Simulation summary

## NbMoCN (P3m1, No. 156), (11$\bar{2}$0) facet, 5.9 Å slab
PBE results
electron work function: 3.76 eV

## NiFe (Cmmm, No. 65), (0 1 0) facet, 16.1 Å slab
PBE results
electron work function: 4.59 eV

## ZrTi$_{4}$N$_{5}$ (I4/m, No. 87), (0 0 1) facet, 6.5 Å slab
r²SCAN results
electron work function: 2.60 eV

## hcp palladium (P6$_{3}$/mmc, No. 194), (0001) facet, 6.8 Å slab
PBE results
electron work function: 5.31 eV
measured: Pd (Fm-3m): work function 4.98 eV (mean value over faces)

## fluorite-type CoSi2 (Fm-3m), (111) surface, 15.3 Å film
PBE results
electron work function: 4.99 eV
measured: CoSi2 (Fm-3m): work function 4.77 eV (photoemission in ultrahigh vacuum)

## CrB-type scandium monosilicide, (0 0 1) facet, 12.7 Å slab
PBEsol results
electron work function: 3.74 eV

## CoNiAl$_{2}$ (P4/mmm, No. 123), (1 1 0) facet, 9.9 Å slab
LDA results
electron work function: 5.02 eV

## rutile vanadium dioxide, (1 0 0) facet, 6.9 Å slab
PBE results
electron work function: 5.78 eV
measured: VO2 (P21/c): work function 4.81 eV

## hcp Ru (P63/mmc), (0001) surface, 8.6 Å film
RPBE results
electron work function: 4.80 eV
measured: work function 5.51 eV ((0001) face)

## RuIr (R$\bar{3}$m, No. 166), (11$\bar{2}$0) facet, 5.4 Å slab
LDA results
electron work function: 4.91 eV

## TaNbP2 (Cm), (010) surface, 8.3 Å film
r²SCAN results
electron work function: 4.75 eV

## Y$_{4}$C$_{4}$IBr$_{3}$, isolated sheet
PBEsol results
remark: doubtful
electron work function: 4.52 eV